When alpha-LiFeO2-type LiInO2 (+2% strain applied along the [001] axis) is calculated with HSE06@PBE, the calculated direct band gap is 4.010 eV.

When In2SeS (#187) (-1.5% strain applied along the [11-20] axis) is calculated with GW (G0W0@PBEsol), the calculated direct band gap is 1.155 eV.

We ran HSE06@PBE on an ultrathin sheet of Mg2GeSe6S and found that its calculated direct band gap is 2.215 eV.

When CdZnSSe (P3m1) (-0.75% biaxial strain in the (0001) plane) is calculated with PBE0, the calculated direct band gap is 2.481 eV. Experimentally, Cd0.5Zn0.5S0.5Se0.5 (wurtzite, P63mc) has a band gap of 2.45 eV (film, 300 K, optical transmission).

We ran LAK on Ba2CaHf3O9 (#123) and found that its calculated direct band gap is 4.687 eV.

We ran GW (G0W0@PBE) on m-HfO2 and found that its calculated direct band gap is 5.586 eV. As measured, it has a smallest direct gap of 5.61 eV (monoclinic, powder, 300 K, diffuse reflectance).

When Y2Sc3InN6 (#156) is calculated with B3LYP, the calculated direct band gap is 2.649 eV.

We ran HSE06 on WS3 (#130) and found that its calculated direct band gap is 1.364 eV.